Crystal; Space group; System; measured; Functional; Remark; Result
Sb2STe2; C2/m; +0.75% shear strain between [010] and [100]; -; PET-OMat-S+D3(BJ) (machine-learned potential); -; "strain energy E_s 0.118 meV per atom; shear stress 0.171 GPa"
rutile GeO2; -; -; C33 599.4 GPa (single crystal, ultrasonics), C44 161.5 GPa (single crystal, ultrasonics), Poisson's ratio 0.256 (rutile, 293 K, Hill average of single-crystal elastic constants, ultrasonic pulse), longitudinal speed of sound 8.56 km/s (rutile, 293 K, Hill average of single-crystal elastic constants, ultrasonic pulse), transverse speed of sound 4.9 km/s (rutile, 298 K), Debye temperature 773.3 K (rutile, 293 K, from elastic constants, Hill average of single-crystal elastic constants, ultrasonic pulse); PBE; -; "stiffness matrix element C33 495.8 GPa; stiffness matrix element C44 130.1 GPa; Hill-averaged Poisson ratio 0.248; polycrystalline longitudinal sound velocity 7.841 km/s; speed of sound (shear waves, polycrystal) 4.538 km/s; θ_D from elastic constants 701.9 K"
VTa2HfSi4; Pmm2, no. 25; -; -; PET-MAD-S 1.6 (machine-learned potential); doubtful: it relaxed to a cell whose proportions differ from the given one's by over 8%; heat of formation -0.3 eV/atom
NiCuFe6; P4/mmm, no. 123; -; -; PBE; -; "density of states within about 0.2 eV of the Fermi energy 0.931 states/eV per atom; spin polarization near E_F -47.94 %; largest local spin magnetic moment μ_spin 2.604 μB"
GeBi3InTe7; P3m1, no. 156; -; -; vdW-DF2; doubtful: it includes the strain energy of another functional's geometry; heat of formation -0.2 eV/atom
Sn2Ag3Cu3; P4mm, no. 99; -; -; r2SCAN; -; density of states within about 0.2 eV of the Fermi energy 0.275 states/eV per atom
hexagonal BN; -; +2.4% biaxial strain parallel to (0001); unstrained BN (P63/mmc): volume 9.04 Å³/atom (diffraction); LDA; -; average volume per atom 9 Å^3/atom
Ni3PtGeSi3; Pm, no. 6; -; -; SevenNet-0 (machine-learned potential); -; K_0 154 GPa